Calculated properties

formula & space group & system & functional & result & observed \\
\hline
RbAlBiH & R3m & - & HSE & calculated direct gap E$_{g}$,dir 1.270 eV & - \\
Mg$_{2}$HfZrN$_{4}$ & P2/m & +1% equibiaxial strain in (001) & MGGAC & calculated direct gap E$_{g}$,dir 1.759 eV & - \\
tetragonal strontium titanium trioxide & - & - & r2SCAN+rVV10 & calculated direct gap E$_{g}$,dir 2.269 eV & band gap 3.26 eV (perovskite, single crystal, 3 K, optical absorption) \\
Mg$_{2}$PSb$_{3}$ & Cmc2$_{1}$ & - & HSE & calculated direct gap E$_{g}$,dir 0.891 eV & - \\
Ca$_{3}$Mg$_{6}$Sb$_{2}$PAs$_{3}$ & P31m & - & HSE & calculated direct gap E$_{g}$,dir 2.107 eV; directionally averaged hole effective mass (harmonic mean) 0.281 m₀ & - \\
Sr$_{3}$Al$_{3}$Si$_{2}$VO$_{14}$ & P321 & - & mBJ & calculated direct gap E$_{g}$,dir 2.863 eV & - \\
In$_{2}$ZrI$_{6}$ & R$\bar{3}$ & - & LDA & calculated direct gap E$_{g}$,dir 1.435 eV & - \\
arsenious sulfide (As$_{2}$S$_{3}$) & P$\bar{1}$ & +2% equibiaxial strain in (001) & HSE06+D3 & calculated direct gap E$_{g}$,dir 3.078 eV; energy relative to the unstrained structure 2.909 meV per atom; average in-plane stress (σ$_{xx}$ + σ$_{yy}$)/2 (tensile > 0) 0.933 GPa & unstrained As2S3 (phase not stated): smallest direct gap 2.8 eV (single crystal, absorption) \\